Computed values

r²SCANh gives Cu₂CdTiS₂Se₂ (Fmm2) a V/N of 21.6 Å3/atom.
GGA-PBEsol gives Sc₂S₃ (Fddd) a V/N of 20.5 Å3/atom.
GGA-PBEsol gives TiV₂Ir (F-43m) a V/N of 13.6 Å3/atom.
GGA-PBEsol gives RuAuZn₂ (P4/mmm) a V/N of 14.1 Å3/atom.
HSE12s predicts that NbRuGe (P-6m2) has a V/N of 15.0 Å3/atom.
GGA-PBEsol gives Y₂Ga₂AlN₅ (R-3m) a V/N of 11.1 Å3/atom.
r²SCAN predicts that LiMgBO₃ (P-1) has a V/N of 9.5 Å3/atom.
HSE06+D3(BJ) gives InSeF (C2/m) a V/N of 20.5 Å3/atom.
r²SCAN predicts that La₂PtCu (Amm2) (-1.2% isotropic strain within the (100) plane) has a V/N of 25.1 Å3/atom.
SevenNet-0+D3(BJ) (machine-learned potential) predicts that AsOCl (P4/nmm) has a V/N of 17.3 Å3/atom.
r²SCAN+rVV10+SOC gives Ge5S2Se3 (I4/mmm) a V/N of 20.9 Å3/atom.
GGA-PBEsol predicts that NiCN₂ (Cmcm) has a V/N of 9.2 Å3/atom. Experiment gives NiCN2 (P63/mmc) a volume of 9.98 Å³/atom (293 K, diffraction).
HSE06 gives VRh (Cmmm) (+0.8% uniaxial strain along [001]) a V/N of 13.3 Å3/atom. In experiments on unstrained VRh (P4/mmm), the volume is 13.58 Å³/atom (diffraction).
HSE06 gives LaIrCo₂ (C2/m) a V/N of 19.8 Å3/atom.
PET-MAD-S 1.6+D3(BJ) (machine-learned potential) predicts that ordered Sc₀.₅In₀.₅N (R3m) has a V/N of 14.9 Å3/atom.
r²SCAN predicts that MgCdCu (P4/nmm) has a V/N of 17.4 Å3/atom.
PET-OMat-S+D3(BJ) (machine-learned potential) gives 2H-SnS₂ (P-3m1) (under uniaxial strain of +1.6% in the [11-20] direction) a V/N of 22.7 Å3/atom.
GGA-PBEsol gives Ti3TaAl2C2 (P3m1) a V/N of 13.7 Å3/atom.
vdW-DF3-opt1 gives ordered In₀.₂₅Ga₀.₅Al₀.₂₅As (R3m) a V/N of 24.0 Å3/atom.
GGA-PBEsol gives Sc₂ZrIn (P4/mmm) a V/N of 22.3 Å3/atom.
r²SCAN gives VMoTaO₆ (P4₂nm) (remark: not the ground state) a V/N of 11.1 Å3/atom.
r²SCAN+D3(BJ)-ATM gives TiSiO₄ (Pnc2) a V/N of 8.8 Å3/atom.
PET-MAD-S 1.6 (machine-learned potential) gives BeAg₂SnSe₄ (I-4) a V/N of 24.5 Å3/atom.
HSE06 predicts that Mo₂N (R-3m) has a V/N of 11.7 Å3/atom. As measured, Mo2N (I41/amd) has a volume of 11.76 Å³/atom (diffraction).
r²SCAN+SOC gives HfRu2B2 (I4/mmm) (at 12 GPa) a V/N of 11.5 Å3/atom.
SevenNet-0 (machine-learned potential) gives Lu₅In (P4/mmm) a V/N of 28.3 Å3/atom.
HSE06 predicts that HfV₅ (P-3m1) has a V/N of 14.6 Å3/atom.
GGA-PBEsol gives ordered Lu₂Te₀.₅S₂.₅ (Pm) a V/N of 24.5 Å3/atom.
PET-MAD-S 1.6 (machine-learned potential) gives Sr₂OPo (P4/nmm) a V/N of 27.8 Å3/atom.
HSE06 predicts that SrCuSn₂Si (I4mm) has a V/N of 23.2 Å3/atom.
LDA gives PtPd (P-6m2) a V/N of 14.5 Å3/atom.
BLYP gives Co₂PdSn₄ (R-3m) a V/N of 20.9 Å3/atom.